Calculated properties

ZB indium phosphide, ε_[110] = -1%, uniaxial; PET-OMat-S (machine-learned potential); volume 26.3 Å³ per atom [observed: unstrained InP (F-43m): volume = 25.03 Å³/atom (diffraction)]
NaLiS2 [P63/mmc]; MACE-MPA-0 (machine-learned potential); volume 19.7 Å³ per atom
IrCo3GeSi3 [R3], ε_[11-20] = +1%, uniaxial; SevenNet-0 (machine-learned potential); volume 12.1 Å³ per atom
MnPtGe [P42/mmc]; rev-vdW-DF2; volume 17.6 Å³ per atom
Cd (cadmium) [Fm-3m]; DFT-PBE; volume 23.0 Å³ per atom [observed: Cd (P63/mmc): volume = 21.59 Å³/atom (diffraction)]
B2 AlNi [Pm-3m]; AM05; volume 11.8 Å³ per atom [observed: volume = 11.96 Å³/atom (diffraction)]
CSi2N4 [P21/m], ε_[010] = +2%, uniaxial; DFT (LDA); volume 9.0 Å³ per atom
Ge2BiAsTe5 [P3m1]; rev-vdW-DF2; volume 29.3 Å³ per atom
PrMn3NiC [P6/mmm]; DFT-PBE; volume 13.6 Å³ per atom
AgIn2Sn2 [Fmm2], at 4 gigapascals; DFT-PBEsol; volume 22.6 Å³ per atom
hexagonal-diamond germanium [P63/mmc]; PET-OMAD-S (machine-learned potential); volume 22.8 Å³ per atom [observed: Ge (Fd-3m): volume = 22.64 Å³/atom (298 K, diffraction)]
Al2AsBi [P3m1]; PBE+D3(BJ); volume 27.3 Å³ per atom
Au2BiGaO4 [P-3m1]; DFT-r2SCAN; volume 14.7 Å³ per atom
SrLaZnTaO6 [F-43m]; DFT-PBEsol; volume 12.7 Å³ per atom
PtCu5 [Cmmm], -2% uniaxial strain along [001]; MEAM (force field); volume 12.4 Å³ per atom
CdGa2Se4 (cadmium gallium selenide) [Aem2]; DFT-PBEsol; volume 25.2 Å³ per atom [observed: CdGa2Se4 (I-4): volume = 25.28 Å³/atom (diffraction)]
MgSn [R-3m]; r2SCAN+SOC; volume 23.9 Å³ per atom
In5Al2As5Sb2 [R3m]; DFT-r2SCAN; volume 28.7 Å³ per atom
MgCdZn4O6 [P2/m], biaxially strained by +1.6% in the (001) plane; MACE-MPA-0 (machine-learned potential); volume 10.9 Å³ per atom
LaH2F [P6/mmm]; MS2; volume 17.5 Å³ per atom
NiSi2 (nickel disilicide) [Fm-3m]; DFT-PBEsol; volume 13.1 Å³ per atom [observed: volume = 13.17 Å³/atom (diffraction)]
alpha-copper indium diselenide, ε_[110] = +0.75%, uniaxial; PBEsol+D3(BJ); volume 23.4 Å³ per atom [observed: unstrained CuInSe2 (I-42d): volume = 24.29 Å³/atom (diffraction)]
SrIn2Ag [P4/mmm], ε_[100] = +3%, uniaxial; PET-OMat-S (machine-learned potential); volume 26.7 Å³ per atom
SnO2 (tin dioxide) [P42/nmc]; DFT-PBEsol; volume 11.3 Å³ per atom [observed: SnO2 (P42/mnm): volume = 11.91 Å³/atom (diffraction)]